crystal  space group  system  functional  remark  result  observed
zinc-blende CdTe  F-43m  +1.5% uniaxial strain along [001]  PBE0@PBE  -  calculated smallest direct gap 2.124 eV  unstrained CdTe (F-43m): band gap 1.45 eV (298 K)
TiRhAl2  P4/mmm  -  r2SCAN meta-GGA  -  elastic constant C13 119.1 GPa; elastic constant C33 222.6 GPa; elastic constant C44 115.7 GPa; Drude plasma energy (mean over directions) 4.950 eV; Drude plasma energy (in the basal plane) 5.316 eV; Drude plasma energy (along c) 4.121 eV  -
C49 TiSi2  Cmcm  -  DFT (PBEsol)  -  volume 13.9 Å³ per atom  TiSi2 (Fddd): volume 14.14 Å³/atom (diffraction)
CrB-type NbB  Cmcm  -  DFT (PBEsol)  -  volume 11.2 Å³ per atom  volume 11.39 Å³/atom (diffraction)
YScSb2  P4/mmm  -  DFT (PBE)  -  calculated band gap 0.00 eV  -
Ga2SeS  R3m  -  PBEsol+D3(BJ)  -  formation energy -0.62 eV per atom  -
TiNbC2  P4/mmm  -  DFT (PBEsol)  -  resistivity from phonons at 300 K (in the basal plane) 16.51 μΩ cm; resistivity from phonons at 300 K (along c) 15.00 μΩ cm; electron-phonon coupling constant λ 0.521; electrons' mean free path at 300 K 6.367 nm  -
SiO2  I41/amd  -  PBEsol on HSE06 bands with spin–orbit coupling  doubtful  electron mobility at 300 K (mean over directions) 445.8 cm²/(V s); electron mobility at 300 K (in the basal plane) 439.4 cm²/(V s); electron mobility at 300 K (along c) 458.5 cm²/(V s)  SiO2 (amorphous): electron mobility 21 cm²/(V s) (drift mobility, low-field, fused quartz); SiO2 (amorphous, vitreous): electron mobility 20 cm²/(V s) (approximate value); SiO2 (phase not stated): electron mobility 20 cm²/(V s) (300 K)
Ag2CuIn  P-6m2  -  PET-OMAD-S (machine-learned potential)  -  lowest optical phonon at the zone centre (negative if imaginary) 66.38 cm⁻¹  -
TaNbP2  P4/mmm  -  MACE-MPA-0 (machine-learned potential)  -  shear modulus (Hill average) 86.43 GPa; Young's modulus (Hill average) 223.0 GPa; elastic constant C11 287.7 GPa; elastic constant C12 200.5 GPa; elastic constant C13 39.33 GPa; elastic constant C33 458.4 GPa  -
O3-NaCoO2  -  +0.5% biaxial strain in the (0001) plane  mBJ  -  mean electron effective mass 1.86 electron masses  -
LaOCl  P4/nmm  at 4.5 GPa  DFT (PBEsol)  -  lowest optical phonon at the zone centre (negative if imaginary) 126.0 cm⁻¹; mean lattice thermal conductivity at 300 K 8.545 W/(m K); lattice thermal conductivity across the c axis at 300 K 10.67 W/(m K); lattice thermal conductivity along the c axis at 300 K 4.305 W/(m K); mean lattice thermal conductivity at 300 K with a single isotope of each element 8.668 W/(m K)  -
AlB2-type MgB2  P6/mmm  -  DFT (PBEsol)  -  volume 9.5 Å³ per atom  volume 9.68 Å³/atom (diffraction)
Ni3OsAl4  Im-3m  -  DFT (PBEsol)  -  bulk modulus 193 GPa  -
epsilon-HfH2  I4/mmm  +1.6% biaxial strain in the (001) plane  DFT (PBEsol)  -  resistivity at 300 K 10.3 μΩ cm  -
rock salt SrO  -  at 3 GPa  DFT (PBEsol)  without LO-TO splitting  highest zone-center phonon frequency 224 cm⁻¹  SrO (Fm-3m) at ambient pressure: highest zone-centre phonon 227 cm⁻¹ (infrared dielectric response)
GaN  -  -  SevenNet-0 (machine-learned potential)  -  volume 11.7 Å³ per atom  volume 11.52 Å³/atom (diffraction)
B2NP  P-4m2  +4.5% uniaxial strain along [001], other dimensions held  DFT (PBE)  -  calculated smallest direct gap 0.642 eV  -
NiTe  P63/mmc  on the lattice of PdTe  PET-OMat-S (machine-learned potential)  -  lowest optical phonon at the zone centre (negative if imaginary) 33.55 cm⁻¹  -
ScAlP2  P-4m2  -  DFT (PBEsol)  doubtful  mean electronic relative permittivity 9.062; long-wavelength refractive index (mean over directions) 3.010  -
WMoBSi  P3m1  -  PET-MAD-S 1.6 (machine-learned potential)  -  shear modulus (Hill average) 138.2 GPa; Young's modulus (Hill average) 347.0 GPa; elastic constant C11 357.9 GPa; elastic constant C12 134.2 GPa; elastic constant C13 188.0 GPa; elastic constant C33 412.5 GPa  -
wurtzite ZnO  P63mc  +2.4% biaxial strain in the (0001) plane  PBE+D3(BJ)  -  calculated smallest direct gap 1.028 eV  unstrained ZnO (P63mc): band gap 3.37 eV (300 K)
B2 WMo  Pm-3m  -  DFT-LDA  -  density of states within about 0.2 eV of the Fermi level 0.533 states/eV per atom  -
MgNiP  F-43m  -  DFT (PBEsol)  -  formation energy -0.47 eV per atom  -